SnZrSr2O6 [P4/mmm] / DFT-PBE / calculated lowest direct bandgap: 2.950 eV
YScGaN3 [P3m1], -2.4% biaxial strain in the (0001) plane / DFT-PBEsol / calculated lowest direct bandgap: 1.567 eV
ZrSiO4 [I-4m2], in the unit cell of ZrTiO4 / hybrid DFT (HSE06) / calculated lowest direct bandgap: 4.988 eV
MgZn3O4 [Cm] / HSE06@PBE / calculated lowest direct bandgap: 3.119 eV [lab value: MgZn3O4 (alloy, P63mc): band gap = 3.83 eV (film, optical absorption)]
ordered In0.5Ga0.5P0.5As0.5 [P-4m2], -3.6% (110) biaxial strain / GW (G0W0@PBE) / calculated lowest direct bandgap: 0.847 eV
ordered Sn0.5Ge0.25Si0.25O2 [C2] / HSE06@PBE / calculated lowest direct bandgap: 4.452 eV
ordered Sc0.6Al0.4N [R-3m], +0.8% (0001) biaxial strain / mBJ / calculated lowest direct bandgap: 2.465 eV
Cd2SnPb2S5 [R3m] / B3LYP / calculated lowest direct bandgap: 1.544 eV
SnO [Cmc21], at 4 GPa / DFT (LDA) (remark: doubtful) / calculated lowest direct bandgap: 1.228 eV [lab value: SnO (P4/nmm) at ambient pressure: smallest direct gap = 2.27 eV]
ZnGeN2 [R3m] / PBE0 / calculated lowest direct bandgap: 1.193 eV [lab value: ZnGeN2 (Pna21): band gap = 3.2 eV]
AlGa2P2As [P3m1], -2% axial strain in the [1-100] direction / HSE06@PBE / calculated lowest direct bandgap: 2.300 eV
low cristobalite (SiO2) / DFT (LDA) / calculated lowest direct bandgap: 6.654 eV [lab value: SiO2 (P42/mnm): optical gap = 8.75 eV (single crystal, 290 K, optical absorption threshold)]